Sn2TiNbO6 (tin titanium niobium oxide) (space group P4/mmm) was studied in DFT (LDA), where its density of states N(E) averaged over approximately EF ± 0.2 eV equals 0.280 states/eV per atom.

Bi2ScAlO6 (bismuth scandium aluminum oxide) (space group P4/mmm) (at 2 GPa) was studied in DFT-PBE, where its unit-cell parameter a equals 3.952 Å, its cell parameter along the c axis equals 7.753 Å, its mass per unit volume equals 8.036 g/cc, its ⟨dNN⟩ equals 2.075 Å, its shortest bond length from Bi to its first coordination sphere equals 2.719 Å and its distance from Bi to its farthest first-shell neighbor equals 2.817 Å.

When unstrained VO2 (monoclinic, P21/c) is measured, the band gap is 0.7 eV (low-temperature semiconducting phase). Within DFT (LDA), VO2 (vanadium oxide) (space group Pmc2_1) (+4.5% biaxial strain in the (001) plane, other dimensions held) (remark: not the ground state) is found to have a calculated energy gap of 0.00 eV.

B2NP (space group R3m) (+2% biaxial strain in the (0001) plane) was studied in DFT (LDA) (remark: without LO-TO splitting), where its top zone-centre optical mode equals 995 cm^-1.

Within DFT-PBEsol, Co3Ge2Se2 (space group R-3m) (+2.4% uniaxial strain along [0001]) is found to have a density of states N(E) averaged over approximately EF ± 0.2 eV of 0.675 states/eV per atom, an energy relative to the unstrained structure of 4.040 meV per atom and a tension-positive uniaxial stress of 3.582 GPa.

Within PBE+D3(BJ), NbPt3Se8 (space group P2/m) is found to have a mean Nb-site bond distance (CN = 6) of 2.600 Å.

the Pd-Pt-Ni compound PdPtNi6 (space group P4/mmm) (+2.25% shear strain between [001] and [110]) was studied in DFT-PBEsol, where its density of states N(E) averaged over approximately EF ± 0.2 eV equals 1.577 states/eV per atom, its spin polarisation near the Fermi level equals -68.56 %, its maximum local spin moment equals 0.771 μ_B, its energy relative to the unstrained structure equals 2.557 meV per atom and its shear stress component equals 3.133 GPa.

NaNbOH3 (space group P-1) (at 3 GPa) was studied in RPBE, where its calculated energy gap equals 0.00 eV.

Al2S3 (aluminum sulfide) (space group R-3c) was studied in MACE-MPA-0 (machine-learned potential), where its lowest optical phonon frequency at Γ (imaginary shown as negative) equals 160.1 cm^-1.

Within PBE+D3(BJ), GaBNAs (space group P-6m2) is found to have a ΔHf of 0.16 eV per atom.

ordered Sn0.25Ge0.25Si0.5O2 (space group C2) (+2.4% biaxial strain in the (100) plane) was studied in MACE-MPA-0 (machine-learned potential), where its cell volume per atom equals 17.4 Å^3/atom.

rock-salt ZrP (at 2.5 GPa) was studied in optB88-vdW (remark: without LO-TO splitting), where its top zone-centre optical mode equals 322 cm^-1.

Within revPBE, AgPdAl2 (space group Fm-3m) is found to have a lowest optical phonon frequency at Γ (imaginary shown as negative) of 102.0 cm^-1.

Mn6AuGaC2 (manganese gold gallium carbide) (space group P4/mmm) was studied in WC, where its total density of states (TDOS) at EF equals 0.944 states/eV per atom, its spin polarisation near the Fermi level equals -16.87 % and its maximum local spin moment equals 2.836 μ_B.

Within PBEsol0, ordered MgS0.5Te0.5 (space group P3m1) (+2.4% biaxial strain in the (11-20) plane, other dimensions held) is found to have a calculated lowest direct bandgap of 2.702 eV.

Within DFT-PBE, Fe3Co4Ni2Ge3 (iron cobalt nickel germanide) (space group P-3m1) (on the lattice of Fe3Co4Ni2Si3) is found to have a density of states N(E) averaged over approximately EF ± 0.4 eV of 0.896 states/eV per atom, a spin polarisation near the Fermi level of -49.78 % and a maximum local spin moment of 2.748 μ_B.

Ga4Al4N7As (space group Pm) (at 1.5 GPa) was studied in DFT-PBE, where its density of states N(E) averaged over approximately EF ± 0.4 eV equals 0.054 states/eV per atom.

Li2Cd2NAs (space group R3m) was studied in DFT-PBEsol, where its cell volume per atom equals 16.3 Å^3/atom.

Experimentally, PbFCl (P4/nmm) has a volume of 20.40 Å³/atom (diffraction). matlockite (PbFCl) (space group P4/nmm) was studied in DFT-PBE, where its cell volume per atom equals 21.1 Å^3/atom.

Measurements on BeO (P63mc) find a volume of 6.90 Å³/atom (diffraction). Within DFT (LDA), BeO (beryllium oxide) (space group F-43m) is found to have a cell volume per atom of 6.8 Å^3/atom.

Ga-I (+1% biaxial strain in the (100) plane, other dimensions held) was studied in SevenNet-0 (machine-learned potential) (remark: doubtful: it relaxed to a cell whose proportions differ from the given one's by over 8%), where its lowest optical phonon frequency at Γ (imaginary shown as negative) equals 60.34 cm^-1.

the Ti-Mo-Al compound Ti3MoAl8 (space group Amm2) (-0.75% uniaxial strain along [100]) was studied in DFT-r2SCAN, where its unit-cell parameter a equals 7.829 Å, its cell length b equals 3.898 Å, its cell parameter along the c axis equals 12.13 Å, its mass per unit volume equals 4.088 g/cc, its ⟨dNN⟩ equals 2.691 Å and its shortest bond length from Ti to its first coordination sphere equals 2.692 Å.

SnSi5 (tin silicide) (space group Amm2) was studied in GFN1-xTB (tight binding) (remark: without LO-TO splitting), where its top zone-centre optical mode equals 483 cm^-1.

Within DFT-r2SCAN, the Ce-Zn compound Ce2Zn17 (space group R-3m) is found to have a magnetization M of 0.10 μ_B/atom.

In the lab, IrMn (P4/mmm) shows a = 2.726, c = 3.643 Å (diffraction). the Ir-Mn compound IrMn (space group P4/mmm) was studied in DFT-PBE (remark: not the ground state), where its unit-cell parameter a equals 2.659 Å, its cell parameter along the c axis equals 3.659 Å, its mass per unit volume equals 15.86 g/cc and its ⟨dNN⟩ equals 2.624 Å.

A sheet of GaTe was studied in PBE+D3(BJ), where its calculated energy gap equals 1.48 eV.

Within LAK, ordered In0.5Al0.5Sb (space group R3m) (+6.75% shear strain between [11-20] and [0001]) is found to have an energy relative to the unstrained structure of 12.02 meV per atom and a shear stress component of 1.647 GPa.

Within DFT-r2SCAN, MgFeTe2 (magnesium iron telluride) (space group P-4m2) (remark: not the ground state) is found to have a maximum local spin moment of 3.445 μ_B.

HfSn3S6Se2 (space group Cm) was studied in MACE-MPA-0 (machine-learned potential), where its cell volume per atom equals 25.0 Å^3/atom.

Within DFT-PBEsol, cubic perovskite CsSnF3 is found to have a mass per unit volume of 4.903 g/cc, a ⟨dNN⟩ of 2.550 Å, a unit-cell parameter a of 4.710 Å and a mean F-site bond distance (CN = 2) of 2.355 Å.

Y3Ga2AlN6 (space group Cm) was studied in DFT-PBEsol, where its cell volume per atom equals 14.1 Å^3/atom.

Within DFT (LDA), Sn3PtTe8 (tin platinum telluride) (space group C2/m) is found to have a cell volume per atom of 28.5 Å^3/atom.